DFT results

Q: What does HSE06 give for Au4CuSi [Cmmm] (remark: doubtful: it includes the strain energy of another functional's geometry)?
A: The formation energy from the elements is 0.04 eV/atom.

Q: What does LDA give for HfZr2PbO8 [I-42m]?
A: The theoretical Eg is 2.19 eV.

Q: What does PET-OMat-S (machine-learned potential) give for In2Al3P2Sb3 [R3m, #160] (at the lattice parameters of In2Al3As2Sb3)?
A: The lowest zone-center optical phonon frequency (negative if imaginary) is 33.23 cm-1.

Task: estimate the r²SCAN+SOC result for NbCu5 [F-43m] (remark: doubtful: it includes the strain energy of another functional's geometry).
Answer: formation energy from the elements 0.11 eV/atom

Task: estimate the PET-OMAD-S (machine-learned potential) result for TlPS2TeSe [P1, #1].
Answer: lowest zone-center optical phonon frequency (negative if imaginary) 55.95 cm-1

Task: estimate the HSE06 result for InAl2NAs2 [Imm2, #44] (at the lattice parameters of InAl2NP2).
Answer: theoretical lowest direct bandgap 1.122 eV

Q: What does HSE06 give for InAlZn2 [P4/mmm, #123] (remark: doubtful: it includes the strain energy of another functional's geometry)?
A: The formation energy from the elements is 0.10 eV/atom.

Task: estimate the LDA result for GaAl3Sb4 [Pmm2, #25].
Answer: atomic volume 28.2 Å³/atom

Q: What does MN12-L give for Hf2SiGe [Amm2, #38] (remark: doubtful)?
A: The ⟨vF⟩ is 4.386 10⁵ m/s.

Task: estimate the LC-ωPBE result for ZrRu2Si [Fm-3m, #225].
Answer: theoretical Eg 5.11 eV

Q: What does r²SCAN give for MgCd2ZnSe4 [P3m1]?
A: The formation energy from the elements is -0.94 eV/atom.

Q: What does r²SCAN give for Ni5GeAs [P4/mmm, #123]?
A: The atomic volume is 11.9 Å³/atom.

Task: estimate the HSE06 result for Cd4MgBeS2Se4 [Cm, #8].
Answer: average nearest-neighbor distance for beryllium atoms 2.090 Å and average nearest-neighbor distance for magnesium atoms 2.408 Å

Task: estimate the RPA@r²SCAN result for PtCuAg2 [P4mm, #99].
Answer: formation energy from the elements -0.02 eV/atom

Q: What does SevenNet-l3i5 (machine-learned potential) give for BaLaAgS3 [Cmcm, #63]?
A: The bulk modulus B0 is 45 GPa.

Task: estimate the r²SCAN result for barium calcium tungsten oxide (Ba2CaWO6) [I4/m, #87].
Answer: theoretical lowest direct bandgap 3.340 eV
Experiment gives it a band gap of 3.6 eV (powder, diffuse reflectance).